First-principles data

Q: What does the learned potential PET-MAD, at its own relaxed structure and not DFT's give for ditungsten trinitride (P63/mmc, no. 194)?
A: The volume in a learned potential, at its own relaxed structure is 11.86 Å³ per atom, the formation energy in a learned potential, at its own relaxed structures is -0.186 eV per atom and the energy above rivals in a learned potential, at its own relaxed structures is 303 meV per atom.

Q: What does the learned potential PET-MAD, at its own relaxed structure and not DFT's give for AgO5ScTe (Pca21, no. 29)?
A: The volume in a learned potential, at its own relaxed structure is 12.84 Å³ per atom, the formation energy in a learned potential, at its own relaxed structures is -1.692 eV per atom and the energy above rivals in a learned potential, at its own relaxed structures is 99 meV per atom.

Task: estimate the the learned potential PET-MAD, at its own relaxed structure and not DFT's result for AsLaMg2S5 (P-1, no. 2).
Answer: volume in a learned potential, at its own relaxed structure 21.90 Å³ per atom, formation energy in a learned potential, at its own relaxed structures -1.420 eV per atom and energy above rivals in a learned potential, at its own relaxed structures 87 meV per atom

Q: What does the learned potential PET-MAD, at its own relaxed structure and not DFT's give for Mo2O6Zr (Pnma, no. 62)?
A: The volume in a learned potential, at its own relaxed structure is 10.93 Å³ per atom, the formation energy in a learned potential, at its own relaxed structures is -2.534 eV per atom and the energy above rivals in a learned potential, at its own relaxed structures is 125 meV per atom.

Task: estimate the the learned potential PET-MAD, at its own relaxed structure and not DFT's result for GaSi3 (P-1).
Answer: volume in a learned potential, at its own relaxed structure 19.78 Å³ per atom, formation energy in a learned potential, at its own relaxed structures 0.041 eV per atom and energy above rivals in a learned potential, at its own relaxed structures 41 meV per atom

Task: estimate the the learned potential PET-MAD, at its own relaxed structure and not DFT's result for Al6PSr3 (Pm-3m, no. 221).
Answer: volume in a learned potential, at its own relaxed structure 25.94 Å³ per atom, formation energy in a learned potential, at its own relaxed structures -0.350 eV per atom and energy above rivals in a learned potential, at its own relaxed structures 168 meV per atom

Q: What does the learned potential PET-MAD, at its own relaxed structure and not DFT's give for IrZn4 (P21/m, no. 11)?
A: The volume in a learned potential, at its own relaxed structure is 13.77 Å³ per atom, the formation energy in a learned potential, at its own relaxed structures is -0.239 eV per atom and the energy above rivals in a learned potential, at its own relaxed structures is 39 meV per atom.

Task: estimate the the learned potential PET-OMATPES, at its own relaxed structure and not DFT's result for NiTe (R3m).
Answer: volume in a learned potential, at its own relaxed structure 19.11 Å³ per atom, formation energy in a learned potential, at its own relaxed structures -0.195 eV per atom and energy above rivals in a learned potential, at its own relaxed structures 9 meV per atom
When NiTe (NiAs type, P63/mmc) is measured, the formation enthalpy is -37.6 kJ/mol (298 K). When NiTe (P63/mmc) is measured, the volume is 18.15 Å³/atom (diffraction).

Q: What does the learned potential PET-MAD, at its own relaxed structure and not DFT's give for AuSn2SiAs3 (P1)?
A: The volume in a learned potential, at its own relaxed structure is 26.46 Å³ per atom, the formation energy in a learned potential, at its own relaxed structures is 0.021 eV per atom and the energy above rivals in a learned potential, at its own relaxed structures is 117 meV per atom.

Q: What does the learned potential PET-MAD, at its own relaxed structure and not DFT's give for AlCa2 (I4/mmm, no. 139)?
A: The volume in a learned potential, at its own relaxed structure is 32.68 Å³ per atom, the formation energy in a learned potential, at its own relaxed structures is -0.047 eV per atom and the energy above rivals in a learned potential, at its own relaxed structures is 162 meV per atom.

Q: What does the learned potential PET-MAD, at its own relaxed structure and not DFT's give for Sr2RhSe3F (C2/m)?
A: The volume in a learned potential, at its own relaxed structure is 22.87 Å³ per atom, the formation energy in a learned potential, at its own relaxed structures is -1.730 eV per atom and the energy above rivals in a learned potential, at its own relaxed structures is 394 meV per atom.

Q: What does the learned potential PET-MAD, at its own relaxed structure and not DFT's give for GeN2Sr (Pca21, no. 29)?
A: The volume in a learned potential, at its own relaxed structure is 14.86 Å³ per atom, the formation energy in a learned potential, at its own relaxed structures is -0.715 eV per atom and the energy above rivals in a learned potential, at its own relaxed structures is 28 meV per atom.